DFT results

Calculations on PdRh2Se4 (Fd-3m, cubic) with WC yield an E_f of -0.40 eV atom⁻¹.
With rVV10, we obtain for an aluminum-on-platinum substitution in cubic Laves phase PuPt2 (on 1 of 16 sublattice sites) an electronic density of states near the Fermi level (within about 0.4 eV) of 1.943 states/eV per atom, a spin polarization ratio near the Fermi energy of 81.36 %, a net spin magnetisation per cell of 42.73 μ_B and a largest on-site spin moment of 5.086 μ_B.
Experiment gives Zn2Ge3O8 (P4332) a volume of 10.65 Å³/atom (diffraction). Calculations on Zn2Ge3O8 (C2/m, monoclinic) with MACE-MPA-0 (machine-learned potential) yield an average volume per atom of 10.9 Å³/atom.
With PET-OMat-S (machine-learned potential), we obtain for an Au8Ag3Ga2(110) slab (Cmmm, orthorhombic) (7.0 Å thick film) a specific surface energy of 0.68 J/m².
With r²SCAN, we obtain for a Ta5Mo(100) slab (C2/m, monoclinic) (4.9 Å thick film) a mean NN distance of 2.689 Å, a slab thickness between the outermost nuclei of 2.822 Å and a shortest interatomic distance of 2.678 Å.
With PBEsol, we obtain for a bismuth-on-germanium substitution in Nb2Mn3Ge (P6_3/mmc, hexagonal) (doped with 25% bismuth) a lattice constant a of 4.876 Å, a c of 8.013 Å, a ⟨d⟩ from the doped site to its 6 NNs of 2.614 Å and a relative change in volume per atom of 3.253 %.
Calculations on a CrRu5(010) slab (Cm, monoclinic) (8.0 Å thick film) with HSE06 yield a theoretical VBM–CBM gap of 0.00 eV.
Calculations on a scandium-on-cadmium substitution in stannite Cu2CdGeTe4 (on 1 of 4 sublattice sites) with r2SCAN+D3(BJ)-ATM yield a substitution energy E_sub of -1.11 eV.
With r²SCAN, we obtain for a neutral interstitial hydrogen atom in MgPd14In (P4/mmm, tetragonal) (32-atom host supercell, chemical potentials taken from the elemental phases) an energy of formation of -0.13 eV.
Calculations on CsRbAg6Te2S2 (Cm, monoclinic) with r²SCAN yield a B0 of 13 GPa.
With r²SCAN, we obtain for a strontium-on-barium substitution in BaGa4 (I4/mmm, tetragonal) (on 1 of 5 sublattice sites) a lattice constant a of 4.543 Å, a c of 10.72 Å, a ⟨d⟩ from the doped site to its 16 NNs of 3.473 Å and a relative change in volume per atom of -1.202 %.
With PBEsol, we obtain for LaPd5Ag2 (I4/mmm, tetragonal) an E_f of -0.40 eV atom⁻¹.
Calculations on Cd2Hg4Se5S (P1, triclinic) with Stillinger-Weber (force field) yield an average volume per atom of 27.5 Å³/atom.
With MACE-MPA-0 (machine-learned potential), we obtain for the (001) surface of MoIr2 (I41/amd) (17.3 Å film) a specific surface energy of 2.99 J/m².
Calculations on a 2D form of magnesium iodide (MgI2) (P3m1, trigonal) (1 monolayer) with GAM yield a CBM depth below vacuum of 2.61 eV.
With HSE06, we obtain for a (010) slab of Ni2SnSb (film thickness ~10 Å, plane indexed on the ordered lattice) an electronic density of states near the Fermi level (within about 0.2 eV) of 0.428 states/eV per atom.
With LDA, we obtain for Hg4SeS3 (Cm) an average volume per atom of 25.6 Å³/atom.
With HSEsol, we obtain for an In3Al2N3P2(010) slab (Cm, monoclinic) (5.4 Å thick film) a theoretical smallest direct gap of 1.694 eV.
Calculations on Zr5Ti3O4 (Cm, monoclinic) with r²SCAN yield a theoretical VBM–CBM gap of 0.00 eV.
Calculations on a neutral tin self-interstitial in MgTl2SnTe4 (I-42m, tetragonal) (32-atom host supercell, chemical potentials taken from the elemental phases) with optB88-vdW (remark: doubtful: it includes the strain energy of another functional's geometry) yield an energy of formation of 1.61 eV.
Calculations on a neutral nitrogen monovacancy (next to 6 Hf) in MgHf3N4 (Pm-3m, cubic) (32-atom host supercell, chemical potentials taken from the elemental phases) with MACE-MPA-0 (machine-learned potential) yield an energy of formation of 3.86 eV.
Calculations on Nb2MoS5Se (Cm, monoclinic) with rVV10 yield an electronic density of states near the Fermi level (within about 0.4 eV) of 0.659 states/eV per atom, a Voigt–Reuss–Hill shear modulus of 28.93 GPa, an E_VRH of 73.27 GPa, a highest phonon frequency at q = 0 for the cell used in the calculation of 366.6 1/cm and a Poisson's ratio νH in the Hill approximation of 0.266.
With r²SCAN, we obtain for a neutral tantalum-on-zirconium antisite in Zr4TaN4 (I4/m, tetragonal) (36 atoms per supercell) an electronic density of states near the Fermi level (within about 0.4 eV) of 0.297 states/eV per atom.
Calculations on a neutral silver-on-zinc antisite (14-fold site) in AgCu2Zn3 (P4/mmm, tetragonal) (24-atom host supercell, chemical potentials taken from the elemental phases) with HSE06 (remark: doubtful: it includes the strain energy of another functional's geometry) yield an energy of formation of 0.59 eV.
Calculations on a sheet of InAsS3 with HSEsol yield a theoretical largest Eg near the Fermi energy of 1.605 eV and a theoretical HOMO-LUMO gap of 1.605 eV.
With TM, we obtain for Ni6SiGe (Fm-3m, cubic) an average volume per atom of 10.7 Å³/atom.
Calculations on the (11-20) surface of HfZrCTe (P-3m1) (7.0 Å film) with HSE06 yield an E_vac − EF of 3.92 eV.
Calculations on Ge2SSe (Pmc21) with rev-vdW-DF2 yield an average volume per atom of 22.2 Å³/atom.
Calculations on the (100) surface of KLi2SbSe4 (I-42m) (7.0 Å film) with HSE12 yield a valence band maximum below the vacuum level of 6.59 eV.
Calculations on the (110) surface of La5Cu4Zn (P4/mmm) (10.2 Å film) with HSEsol yield an E_vac − EF of 2.88 eV.
With LDA, we obtain for a sheet of V2CS2 (P-3m1) (2 layers) an electronic density of states near the Fermi level (within about 0.2 eV) of 0.337 states/eV per atom.
With MS-PBEl, we obtain for a CrB-type LaGa(100) slab (6.7 Å thick film) an electronic density of states near the Fermi level (within about 0.2 eV) of 1.228 states/eV per atom.